Calculated properties

At the r2SCAN+rVV10 level, MgHgCd2S4 (I-42m, No. 121) shows a κ_ph,a (300 K, r2SCAN BTE) of 2.10 W/(m K), a phonon thermal conductivity along b at 300 K from r²SCAN Boltzmann transport calculations of 2.10 W/(m K), a κ_ph ∥ c (300 K, BTE, r2SCAN) of 1.64 W/(m K), a κ-weighted median phonon MFP (r2SCAN, BTE, 300 K) of 28.5 nm, an isotopically pure average lattice thermal conductivity at 300 K (r2SCAN, BTE) of 1.98 W/(m K) and a four-phonon scattering fraction for heat-carrying modes at 300 K from the Boltzmann transport equation with r2SCAN of 35.0 %. At the r²SCAN level, chlormanganokalite (K4MnCl6) shows a cell volume per atom of 28.0 Å³/atom. At the r²SCAN level, perovskite CaCrO3 shows a site magnetic moment (max.) of 1.57 μB, a μ_0M_s of 0.00 T and an E(lowest non-FM order) − E(FM) of -23 meV per magnetic atom. In the lab, it shows an ordered moment of 1.2 μB (perovskite, for Cr, quoted experimental value). At the r²SCAN level, Ga2Ti2O7 (P21/c, No. 14) shows a bulk modulus B_0 of 87 GPa. At the r²SCAN level, rutile GeO2 (P42/mnm, No. 136) (remark: without LO-TO splitting) shows an ω_max(Γ) of 849 1/cm. Experimentally, GeO2 (P42/mnm) has a highest zone-centre phonon of 870 cm⁻¹ (rutile, B2g Raman). At the HSE level, BaY2NiO5 (Immm, No. 71) shows a calculated energy band gap of 3.62 eV. In the lab, BaY2NiO5 (Immm) shows a band gap of 2.3 eV (photoemission and inverse photoemission). At the r²SCAN level, MgTiPt2 (P4/mmm, No. 123) shows a calculated density of 12.41 g/cm³, an energy above the lowest-energy combination of other phases of -12 meV per atom, an atomization energy per atom of 5.41 eV atom⁻¹ and an electronic DOS g(E_F) of 0.36 per eV per atom. According to r²SCAN, BaAg2GeS4 (I-42m, No. 121) has a heat of formation of -0.93 eV atom⁻¹. At the r²SCAN level, Hf2ZrO (Cc, No. 9) shows a cell volume per atom of 17.4 Å³/atom. According to r²SCAN, Sc2TiGeN2 (P63/mmc, No. 194) has a heat of formation of -1.61 eV atom⁻¹. At the r²SCAN level, the (001) surface of Ti3W2O12 (Pbcn) shows a surface energy σ of 0.52 J/m². According to r²SCAN, GdZnSn (P63/mmc, No. 194) has a heat of formation of -0.66 eV atom⁻¹. According to r2SCAN+rVV10, Cu2Sb-type MnAlGe (P4/nmm) has a net magnetization of 0.79 μB/atom. In experiments on MnAlGe (P4/nmm), the saturation moment per atom is 0.567 μB (Cu2Sb type, spontaneous moment). According to r2SCAN+U, SrCaCu2O4 (P4/mmm, No. 123) has a cell volume per atom of 12.4 Å³/atom. At the r²SCAN level, AgMg2InS4 (Pmn21, No. 31) shows a calculated density of 3.51 g/cm³, an energy above the lowest-energy combination of other phases of 14 meV per atom and an atomization energy per atom of 3.68 eV atom⁻¹. According to HSE, ThSiO4 (P21/c, No. 14) has a calculated energy band gap of 6.97 eV. According to r²SCAN, NiRhAs (P4/nmm, No. 129) has a heat of formation of -0.43 eV atom⁻¹. According to r²SCAN, the (0001) surface of Hf3N (P6322) has a surface energy σ of 2.42 J/m². According to HSE, BaCa2MgSi2O8 (P-3, No. 147) has a calculated smallest direct gap of 7.07 eV and a calculated band gap with SOC of 6.95 eV. At the r²SCAN level, Sc3SiC (Pm-3m) shows a cell volume per atom of 17.3 Å³/atom. At the r²SCAN level, Ca3Ag2Ge (P-3m1, No. 164) shows a heat of formation of -0.45 eV atom⁻¹. At the GGA-PBEsol level, the (11-22) surface of Cu2HfGa (P63/mmc) shows a surface energy σ of 2.11 J/m². According to r2SCANh, CaBiTaO5 (P21/c, No. 14) has a cell volume per atom of 13.4 Å³/atom. According to G₀W₀@r2SCAN (with r2SCAN's spin-orbit coupling added), ThNCl (P4/nmm) has a calculated E_g^dir (G0W0+SOC) of 4.56 eV and a smallest vertical gap minus band gap by single-shot GW including spin-orbit effects of 0.40 eV. According to HSE, AlSiCN (Pca21, No. 29) has a net magnetization of 0.00 μB/atom. At the isotropic Eliashberg theory in r2SCAN level, Y3InN2 (P63/mmc, No. 194) shows a superconducting transition temperature from isotropic Eliashberg theory of 1.3 K. At the Boltzmann equation in the hybrid HSE06, with Cu's mass set to 107.9 level, CuNi2TeO6 (P1) (temperature: 300, mass of: Cu, mass: 107.9) (remark: without scattering by spins) shows a HSE06 phonon thermal conductivity in the b direction at 300 K from Boltzmann transport theory with one element's mass artificially altered of 6.40 W/(m K) and a κ_lat,c (300 K, BTE, HSE06, mass substitution on one element) of 7.20 W/(m K). According to r²SCAN, rhombohedral Ni3C has a r2SCAN resistivity of a square wire of width 8 nm at 300 K, including any spin-orbit correction of 29.6 micro-ohm cm, a Drude relaxation time at 300 K (r2SCAN, with any spin-orbit correction) of 12.6 fs, a phonon-limited resistivity at 77 K from the Ziman formula (r2SCAN, including any spin-orbit correction) of 3.94 micro-ohm cm, an ω_p (r2SCAN + SOC correction, if any) of 3.71 eV, a relative increase in electron-phonon resistivity with temperature at 300 K in r²SCAN (spin-orbit correction included, if any) of 0.384 % per K and a resistivity anisotropy ρ_max/ρ_min (r2SCAN, with any spin-orbit correction) of 1.54. At the r2SCAN+rVV10 level, L10-ordered MnGa shows a calculated density of 7.43 g/cm³, an energy above the lowest-energy combination of other phases of -56 meV per atom, an atomization energy per atom of 3.50 eV atom⁻¹ and an electronic DOS g(E_F) of 0.33 per eV per atom. According to HSE06+D3, MgB4 (Pnma, No. 62) has a calculated energy band gap of 0.70 eV. At the HSE level, CuAl3Sb2Se2 (P-4m2, No. 115) shows a cell volume per atom of 25.5 Å³/atom. At the r²SCAN level, Ti3S (Cmcm, No. 63) shows a cell volume per atom of 15.0 Å³/atom.